formula & space group & system & expt. & functional & remark & result \\
\hline
MoNbN2 & P-6m2 & - & - & DFT-PBE & - & volume 10 Å³/atom \\
BaCaHf2O6 & P4/mmm & - & - & DFT-PBE & - & calculated band gap 3.7 eV \\
Ag2Cu2Al & I4mm & under biaxial strain of -2.4% in the (001) plane & - & DFT-PBEsol & - & volume 14 Å³/atom \\
RuNi2Ga & Fm-3m & - & - & DFT-PBEsol & - & density of states within about 0.2 eV of the Fermi level 1.475 states/eV per atom; mean Fermi velocity 1.534 10⁵ m/s; spin polarisation near the Fermi level -43.73 %; largest spin moment on one atom 0.676 μB \\
Sr2CaTa3O9 & P4/mmm & - & - & DFT-PBEsol & - & lattice constant a 4.002 Å; lattice constant c 12.05 Å; density 7.758 g/cm³; mean distance to the nearest neighbour 2.166 Å \\
HgZnSe2 & P3m1 & - & - & DFT-PBEsol & - & formation energy -0.4 eV/atom \\
NaBiHfTiO6 & F-43m & - & - & DFT-PBEsol & doubtful & hole mass (harmonic mean over directions) 1.593 m_e \\
Y2O3 (yttrium(III) oxide) & P-4m2 & - & Y2O3 (Ia-3): volume 14.90 Å³/atom (295 K, diffraction) & PET-OMat-S (machine-learned potential) & - & volume 16 Å³/atom \\
PbCaFeNbO6 & F-43m & - & - & DFT-PBE & not the ground state & formation energy -2.0 eV/atom \\
perovskite barium tin oxide & - & uniaxial [111] strain of +0.5% & unstrained BaSnO3 (cubic perovskite, Pm-3m): a = 4.108 Å; unstrained BaSnO3 (cubic, Pm-3m): density 7.24 g/cm³ (298 K) & DFT-PBEsol & - & lattice constant a 4.131 Å; density 7.159 g/cm³; mean distance to the nearest neighbour 2.236 Å; shortest distance from Ba to its first shell of neighbours 2.915 Å; longest distance from Ba to its first shell of neighbours 2.927 Å; mean transverse strain -0.121 % \\
Ba2TiSnO6 & P4/mmm & under biaxial strain of -2.25% in the (001) plane & - & rigid-ion Morse (force field) & - & volume 13 Å³/atom \\
Mg6CdZnSe8 & Cmmm & under biaxial strain of +1% in the (100) plane & - & SCAN & - & calculated band gap 0.7 eV \\
ZrV3Si4 & Pmm2 & - & - & PET-OMat-S (machine-learned potential) & doubtful: it relaxed to a cell whose proportions differ from the given one's by over 8% & lowest optical phonon at the zone centre (negative if imaginary) 61.23 cm⁻¹ \\
Al3P2As & Imm2 & - & - & PET-OMat-S (machine-learned potential) & - & elastic Debye temperature 472.3 K \\
TiN (titanium mononitride) & P-6m2 & - & - & DFT-PBE & - & density of states within about 0.2 eV of the Fermi level 0.642 states/eV per atom; mean Fermi velocity 2.765 10⁵ m/s; spin polarisation near the Fermi level 38.14 %; largest spin moment on one atom 0.329 μB \\
LiSbS3 & R3c & - & - & DFT-PBE & doubtful & static dielectric constant 31 \\